Simulation summary

Q: What does r2SCAN meta-GGA give for the (001) surface of monoclinic hafnium dioxide (t_film = 5.3 Å) (remark: doubtful: a label or description may not fit the structure that was computed)?
A: The electron affinity is 2.65 eV.
In the lab, HfO2 (phase not stated) shows an electron affinity of 2.7 eV.

Task: estimate the DFT (PBE) result for the (112̄0) surface of Al₂GaIn₂P₅ (space group R3m) (t_film = 6.0 Å).
Answer: electron affinity 4.79 eV

Q: What does DFT (PBEsol) give for the (101) surface of SrCu2S2 (space group I4/mmm) (10.7 Å film)?
A: The electron affinity is 3.80 eV.

Task: estimate the DFT (PBEsol) result for the (0001) surface of GaInO₃ (space group R3̄) (t_film = 14.1 Å).
Answer: electron affinity 4.52 eV

Task: estimate the r²SCAN+rVV10 result for the (112̄0) surface of GaBN₂ (space group P3m1) (t_film = 8.6 Å).
Answer: electron affinity 2.97 eV

Task: estimate the DFT (PBEsol) result for the (010) surface of Mg₄Se₃Te (space group Cm) (t_film = 4.3 Å).
Answer: electron affinity 3.25 eV

Q: What does HSEsol give for an ultrathin sheet of MoAsBr (remark: doubtful)?
A: The electron affinity is 4.98 eV.

Task: estimate the vdW-DF-C09 result for an ultrathin sheet of SnTiZrHfS₈.
Answer: electron affinity 5.58 eV

Task: estimate the DFT (PBEsol) result for a (110)-oriented film of SnTiS₄ (film thickness ~8 Å, plane indexed on the ordered lattice, Se replacing the outermost S atoms).
Answer: electron affinity 5.52 eV

Task: estimate the HSE06 hybrid DFT result for an ultrathin sheet of Pt₃SnS₈ (space group P3̄m1) (2 ML).
Answer: electron affinity 4.71 eV

Task: estimate the LAK result for the (11-20) surface of AlBAs2 (space group R3m) (5.5 Å film).
Answer: electron affinity 3.66 eV

Q: What does HSE06@PBE give for an ultrathin sheet of MoWTe₄ (space group Cm) (3 ML) (remark: doubtful)?
A: The electron affinity is 3.55 eV.

Q: What does PBE+D4 give for the (110) surface of beta-cristobalite SiO2 (space group I-42d) (10.7 Å film)?
A: The electron affinity is 3.92 eV.
Measurements on SiO2 (phase not stated) find an electron affinity of 0.9 eV.

Task: estimate the PBEsol+D3(BJ) result for an ultrathin sheet of 4H-tin(IV) sulfide (3 ML) (remark: doubtful).
Answer: electron affinity 5.46 eV
Experimentally, SnS2 (P-3m1) has an electron affinity of 4.16 eV (single crystal, 300 K, slight surface contamination, possible band bending, XPS and IPES).

Task: estimate the DFT (PBE) result for an ultrathin sheet of lead(II) selenide (PbSe) (space group Cmcm) (3 ML).
Answer: electron affinity 3.46 eV
Measurements on PbSe (Fm-3m) find an electron affinity of 4.2 eV.

Task: estimate the HSE06 hybrid DFT result for the (001) surface of HfTiO4 (space group P2/c) (10.2 Å film).
Answer: electron affinity 3.34 eV

Task: estimate the DFT-LDA result for the (101̄0) surface of hexagonal gallium(III) nitride (t_film = 8.4 Å).
Answer: electron affinity 4.57 eV
Experiment gives it an electron affinity of 4.06 eV ((10-10) face, scanning tunnelling spectroscopy in vacuum).

Q: What does HSE06@PBE give for the (010) surface of Zn₃MgO₄ (space group Amm2) (t_film = 11.7 Å) (remark: doubtful: the k-points may have missed a band edge, or a crossing of bands)?
A: The electron affinity is 6.12 eV.

Q: What does DFT (PBE) give for the (11-20) surface of B2NP (space group R3m) (5.8 Å film)?
A: The electron affinity is 4.20 eV.

Task: estimate the HSE06 hybrid DFT result for the (110) surface of galena (lead sulphide) (t_film = 10.6 Å).
Answer: electron affinity 4.14 eV
Experiment gives PbS (Fm-3m) an electron affinity of 4.6 eV (300 K).

Task: estimate the PBE0@PBE result for an ultrathin sheet of ZrHfSe₄ (space group C2/m) (2 ML).
Answer: electron affinity 4.49 eV

Task: estimate the HSE06@PBE result for an ultrathin sheet of HfSSe (space group P3m1) (1L).
Answer: electron affinity 4.66 eV

Task: estimate the HSE06@PBE result for a (110)-oriented film of sodium selenide (Na₂Se) (film thickness ~10 Å).
Answer: electron affinity 2.41 eV

Q: What does DFT (PBE) give for an ultrathin sheet of Sn₂Ge₂SeS₇ (remark: doubtful)?
A: The electron affinity is 5.55 eV.

Task: estimate the r²SCAN+rVV10 result for the (101) surface of bismuth oxyselenide (Bi₂O₂Se) (space group I4/mmm) (t_film = 3.7 Å).
Answer: electron affinity 3.34 eV

Task: estimate the PBE+D3(BJ) result for an ultrathin sheet of GaIn₃Se₄ (remark: doubtful).
Answer: electron affinity 4.32 eV

Q: What does HSEsol give for an ultrathin sheet of Bi₃SbSe₂Te₄ (remark: doubtful)?
A: The electron affinity is 4.46 eV.

Q: What does r²SCAN+D4 give for the (11-20) surface of Na3I2Br (space group P-6m2) (4.3 Å film)?
A: The electron affinity is 2.06 eV.

Q: What does DFT (PBE) give for a (100)-oriented film of BeLiAs (thickness t ≈ 9 Å (ordered-cell indices))?
A: The electron affinity is 3.15 eV.

Q: What does PBE+D2 give for an ultrathin sheet of scandium(III) telluride (Sc₂Te₃) (space group R3̄m) (2 ML)?
A: The electron affinity is 4.84 eV.

Q: What does DFT (PBE) give for the (11-20) surface of LiInTe2 (space group P3m1) (9.2 Å film)?
A: The electron affinity is 4.37 eV.

Task: estimate the HSE06@PBE result for a (100)-oriented film of aluminium oxide (Al₂O₃) (film thickness ~12 Å).
Answer: electron affinity 2.07 eV